Calculated properties

optB88-vdW//rev-vdW-DF2 run on Ru(acac)2 adsorbed on Ru(0001) precovered with 15.7 Si per nm², 1.59 nm² cell, acac: acetylacetonate (remark: the same calculation in rev-vdW-DF2 missed its lab check on clean surfaces; the search may have missed a lower arrangement of the layer; it binds differently on the clean surface) finished: change in adsorption energy from the clean surface (positive if weaker) = -0.33 eV
B3LYP-D4/C-PCM with no outer waters run on [Cu(CH2N5)2]⁻ dissolved in water, linear, singlet, ligand bound by 2 ring N; ligand, in any protonation state: 5-aminotetrazolate finished: N-H bond length of the most positive H = 1.017 Å, zero-point energy = 277.6 kJ/mol, coordination number of Cu = 2
HSE06 ΔSCF on r2SCAN+rVV10 geometries run on hydrogen-passivated Si0.5Ge0.5(100)-2×1 surface (one H on each dimer atom), O atom (in CH3O2; bonded to H and C) of reacted HCOOH (turned into CH3O2 (with H from the slab, on Si)), surface coverage 0.82 nm⁻² (remark: not checked against measurements; one random arrangement of the alloy; other products may be lower) finished: core-level O 1s binding-energy shift (relative to O bonded to H and C in gaseous HCOOH) = -3.32 eV
r2SCAN+rVV10//rev-vdW-DF2 run on CH3CH2CH2C adsorbed on Al-terminated RuAl(100) (remark: the same calculation in rev-vdW-DF2 missed its lab check) finished: formation energy (against CH4(g) and H2(g)) = 4.34 eV
PBE0-D3(BJ) on r2SCAN+rVV10 geometries run on amorphous SiBCN containing 8 atomic percent hydrogen (modeled as Si28B24N54C8H10), reaction Si-C + HF → Si-F + H-C of one molecule with one Si-C bond, for a single 1.82 Å bond selected for its low transition-state energy, attacked Si coordinated by 3 N and 1 C, leaving C by 1 B and 2 Si at 106° and 133° to that bond (remark: the same calculation in r2SCAN+rVV10 missed its lab check on reaction energies; the glass is a bond-switching model; other bonds change too; this glass's gap and easiest reactions may be those of defects; the attacked bond doesn't fully break; counted from a lower form of the glass) finished: reaction energy (from the free gas and the empty glass, negative if favourable) = -1.37 eV
ωB97M-V//ωB97X-D3(BJ) run on Cl⁻ + Mo(CO)2⁺ ion-pair channel of gas-phase MoCl(CO)2 under electron impact (remark: not checked against measurements; a ground state's spin is unsure) finished: thermochemical threshold energy at 0 K = 7.50 eV
r²SCAN run on non-crystalline In–Ga–Zn oxide with [In]:[Ga]:[Zn] = 10:1:1, In atom (bonded to 6 O; 2.99 Å from the defect) at an O vacancy holding two H (charge 0; as two H on metals; the missing O was bonded to 3 In; nearest metals In at 1.7 Å, In at 2.3 Å, In at 2.3 Å, In at 3.1 Å and In at 3.6 Å) (remark: not checked against measurements; a learned potential made the glass; with the core hole its sign may differ) finished: initial-state In 1s binding-energy shift (relative to its element's mean in the defect-free film) = 0.25 eV, initial-state In 1s binding-energy shift (relative to the same atom without the defect) = 0.14 eV
LDA on r2SCAN+rVV10 geometries run on a shorted capacitor of wurtzite Al0.75Sc0.25N (0001) between Si-ended NiSi2(111) electrodes, 8 cation planes thick, ordered alloy with zigzag chains of the rarer cation, fluorite-type NiSi2 strained to fit the film, abrupt single-domain model (remark: the same calculation in r2SCAN+rVV10 missed its lab check; includes any change in the interface's bonding) finished: change in the electron barrier on polarization switching (pointing away from the electrode minus toward it) = 0.12 eV
scalar-relativistic PBE0 run on isolated neutral Br–Ru diatomic system, lowest electronic state found, unrestricted calculation (remark: unlike r2SCAN's) finished: net number of unpaired spins (1 Å apart) = 1
RPBE run on Ni2ZrSn (space group Fm-3m) finished: lattice constant a = 6.366 Å [experiment: a = 6.276 Å (diffraction)]
rev-vdW-DF2 run on otherwise H-covered Ge(001)-2×1, band of the Ge-H stretch of GeH bonded to two Ge (one mode per cell) at the reacting site after the step GeH3* → GeH* + H2(g) (at the two atoms of one dimer (Ge-GeH3 and Ge-H)), 2.6 nm² cell (remark: not checked against measurements; the product may have lower forms) finished: infrared intensity (per cell, field normal to the surface) = 12 km/mol
r²SCAN run on InGaZnO4 (amorphous, quench rate = 3 K/ps), Zn atom (bonded to 4 O; 3.48 Å from the defect) at interstitial H (charge -1; as a hydroxyl; nearest metals Zn at 2.3 Å, Ga at 2.3 Å, In at 2.5 Å, Ga at 2.8 Å and In at 2.8 Å) (remark: such values missed their lab check; a learned potential made the glass; it may ionize in a larger cell; metals trap two of the electrons, and in HSE06 such forms are almost never as stable as charge +1) finished: quadrupole coupling C_Q of ⁶⁷Zn = 5.8 MHz, field-gradient asymmetry η = 0.82